Simulation summary

Q: What does LDA give for 1T-VTe2 [P-3m1] (+2% uniaxial strain along [0001])?
A: The V/N is 24.0 Å³ per atom.
In experiments on unstrained VTe2 (C2/m), the volume is 24.47 Å³/atom (diffraction).

Task: estimate the CHGNet 0.3.0 (machine-learned potential) result for TiMoN2 [P-6m2] (-1% biaxial strain in the (0001) plane).
Answer: V/N 9.8 Å³ per atom

Q: What does GW (G₀W₀@PBE) give for tetragonal K1 Mg1 P1 [P4/nmm, tetragonal] (-4.5% biaxial (110) strain at constant perpendicular cell length)?
A: The calculated smallest valence-to-conduction band gap at the same k-point is 3.244 eV.

Task: estimate the PBE result for trigonal ordered Si1.5Sn0.5C [P3m1, trigonal] (-2.4% biaxial strain parallel to (0001)).
Answer: out-of-plane strain normal to (0001) 1.073 %

Q: What does PBEsol give for rhombohedral Ag1 Mn4 O8 [R-3m, rhombohedral] (+2.4% [11-20] uniaxial strain)?
A: The average transverse strain is -0.703 %.

Q: What does PBE give for Mo7CrN8 [Cm] (-0.5% biaxial strain in the (001) plane)?
A: The first-shell Cr bond distance (max.) is 2.210 Å and the out-of-plane strain normal to (001) is 0.323 %.

Q: What does LDA give for thortveitite-type Cd2As2O7 [C2/m, monoclinic] (+1.5% biaxial strain parallel to (001))?
A: The harmonic mean of the directional hole effective masses is 1.656 m_0, the total energy per atom referenced to zero strain is 1.822 meV atom⁻¹ and the direction-averaged in-plane stress σ_ip (positive for tension) is 1.442 GPa.

Task: estimate the TPSS result for Ti4CN3 [Cmmm] (+1% biaxial strain in the (100) plane).
Answer: calculated band-gap energy 0.00 eV

Q: What does PBEsol give for hexagonal Ag1 Al1 [P-6m2, hexagonal] (-2% biaxial strain parallel to (0001))?
A: The out-of-plane strain normal to (0001) is 2.067 %.

Q: What does r2SCAN give for orthorhombic ordered InSe0.5S0.5 [Pmn2_1, orthorhombic] (-0.8% biaxial strain parallel to (001))?
A: The harmonic mean of the directional hole effective masses is 0.518 m_0, the total energy per atom referenced to zero strain is 0.649 meV atom⁻¹ and the direction-averaged in-plane stress σ_ip (positive for tension) is -0.444 GPa.

Q: What does PBEsol give for cubic Mg1 Mn1 [Pm-3m, cubic] (lattice parameters set to LiMg values)?
A: The calculated band-gap energy is 0.00 eV.

Q: What does r2SCAN0 give for macedonite (PbTiO3) (+3% biaxial strain parallel to (110))?
A: The calculated band-gap energy is 3.92 eV.

Task: estimate the PET-OMat-S+D3(BJ) (machine-learned potential) result for InGa3N4 [Amm2] (-1.5% biaxial strain in the (010) plane, other dimensions held).
Answer: total energy per atom referenced to zero strain 6.798 meV atom⁻¹ and direction-averaged in-plane stress σ_ip (positive for tension) -6.021 GPa

Task: estimate the PBE result for orthorhombic Fe4 Si6 Y5 [Immm, orthorhombic].
Answer: formation energy from the elements -0.61 eV atom⁻¹

Task: estimate the PBEsol result for rhombohedral Ba2 N1 [R-3m, rhombohedral].
Answer: bulk resistivity × MFP, basal plane 22.57 10⁻¹⁶ Ω m² and ρ_0 × λ (∥ c) 87.02 10⁻¹⁶ Ω m²

Q: What does HSE06@PBE give for PdZnP4 [Pc] (-1% uniaxial strain along [001])?
A: The calculated band-gap energy is 1.02 eV.

Q: What does PBEsol give for hexagonal Co12 P7 Ti2 [P-6, hexagonal]?
A: The electronic density of states near the Fermi level (within about 0.4 eV) is 0.832 states/eV per atom and the largest local spin magnetic moment μ_spin is 0.678 Bohr magnetons.

Task: estimate the r2SCAN result for orthorhombic Au1 Cu9 In2 [Cmmm, orthorhombic] (under 6 GPa pressure).
Answer: V/N 13.1 Å³ per atom

Task: estimate the revPBE result for α-MoSi2.
Answer: electronic density of states near the Fermi level (within about 0.2 eV) 0.085 states/eV per atom

Q: What does PBE give for rhombohedral K3 Rb1 Se1 Te4 [R3m, rhombohedral]?
A: The calculated band-gap energy is 0.97 eV.

Task: estimate the PBE result for tetragonal Li2 Sr1 Ta2 Te7 [I4/mmm, tetragonal].
Answer: formation energy from the elements -0.43 eV atom⁻¹

Q: What does SevenNet-0 (machine-learned potential) give for rhombohedral C1 Si1 Sn2 [R3m, rhombohedral]?
A: The V/N is 21.0 Å³ per atom.

Q: What does WC give for monoclinic ordered Cd0.25Zn0.75Te [Cm, monoclinic] (-0.75% biaxial strain parallel to (001))?
A: The conduction-band effective mass is 0.08 m_0.

Task: estimate the PBE+D3(BJ) result for AuAlCl4 [C2/m] (at 4 GPa).
Answer: V/N 19.9 Å³ per atom